Computed values

- Ag2SrSnS4 in C2/m: PBEsol volume 20.5 Å³/atom
- Ni4SiGe3 in Pm, (100) in-plane biaxial strain of -1.6%: r²SCAN volume 12.7 Å³/atom
- Cs3LuF3Br3 in R3m, at 1 GPa: PET-OMat-S (machine-learned potential) volume 32.0 Å³/atom
- Mo3Ag in Pm-3m: r²SCAN volume 15.8 Å³/atom
- low cristobalite (SiO2): PBE (remark: doubtful: the reference from which the result counts may be unsound) volume 14.2 Å³/atom; vs experiment: volume 14.40 Å³/atom (338 K, diffraction)
- BaCa2PAs in P4mm, (100) in-plane biaxial strain of -1.6%: PBE volume 35.9 Å³/atom
- Co3Ag3Sn2 in R3m, FM ordering: PBE volume 16.7 Å³/atom
- SnGeSe4 in I-4, (001) in-plane biaxial strain of +0.75%: PET-OMat-S+D3(BJ) (machine-learned potential) (remark: doubtful: it relaxed to a cell whose proportions differ from the given one's by over 8%) volume 28.1 Å³/atom